Formula, Symmetry, System, Theory, Result, experiment
Pb₂Hg₃Zn₃S₈, "P3m1, no. 156", -, PET-OMAD-S (machine-learned potential), min. optical phonon freq. at Γ (imag. as negative) -25.05 cm-1, -
HfTaNb₄N₆, "P3m1, no. 156", -, PET-OMat-S (machine-learned potential), min. optical phonon freq. at Γ (imag. as negative) 75.01 cm-1, -
MoGeSi, "P4mm, no. 99", -, MACE-MPA-0 (machine-learned potential), min. optical phonon freq. at Γ (imag. as negative) 80.39 cm-1, -
In2Ga2SeTe3, Fmm2, -, MACE-MPA-0 (machine-learned potential), min. optical phonon freq. at Γ (imag. as negative) -33.57 cm-1, -
K₂AuF₅, "Cmcm, no. 63", -, PBE+D3(BJ), min. optical phonon freq. at Γ (imag. as negative) 18.72 cm-1, -
LaInSeTe, "R3m, no. 160", -, MACE-MPA-0 (machine-learned potential), min. optical phonon freq. at Γ (imag. as negative) 48.03 cm-1, -
InGaPSb, "P3m1, no. 156", on the lattice of InAlPSb, DFT-PBE, min. optical phonon freq. at Γ (imag. as negative) 44.32 cm-1, -
Li₂HfCoP₂, "P-4m2, no. 115", -, PET-OMat-S (machine-learned potential), min. optical phonon freq. at Γ (imag. as negative) 123.1 cm-1, -
ReSSe, "P6₃mc, no. 186", -, optB88-vdW, min. optical phonon freq. at Γ (imag. as negative) 25.63 cm-1, -
Cu₅S₃Se₂, "R3m, no. 160", -, MACE-MPA-0 (machine-learned potential), min. optical phonon freq. at Γ (imag. as negative) 34.39 cm-1, -
Ge5Si, P3m1, +1.5% biaxial strain in the (11-20) plane, GFN1-xTB (tight binding), min. optical phonon freq. at Γ (imag. as negative) 49.78 cm-1, -
Y₂ScInN₄, "Pmmm, no. 47", -, PET-MAD-S 1.6 (machine-learned potential), min. optical phonon freq. at Γ (imag. as negative) 83.46 cm-1, -
tetragonal germanium dioxide, -, -0.75% uniaxial strain along [110], DFT-PBE, min. optical phonon freq. at Γ (imag. as negative) 150.3 cm-1, -
KPb₂, "Fd-3m, no. 227", -, DFT-PBE, min. optical phonon freq. at Γ (imag. as negative) 27.68 cm-1, -
zinc-blende ZnS, -, "+1.5% biaxial strain in the (110) plane, other dimensions held", DFT-PBEsol, min. optical phonon freq. at Γ (imag. as negative) 263.0 cm-1; mean electronic dielectric constant ε∞ 6.085; orientationally averaged refractive index in the long-wavelength limit 2.467, "unstrained ZnS (F-43m): refractive index 2.37 (at 589 nm); unstrained ZnS (zinc blende, F-43m): electronic permittivity 5.1"
Ti₂ZrMoS₈, "C2/m, no. 12", -, GFN1-xTB (tight binding), min. optical phonon freq. at Γ (imag. as negative) -79.56 cm-1, -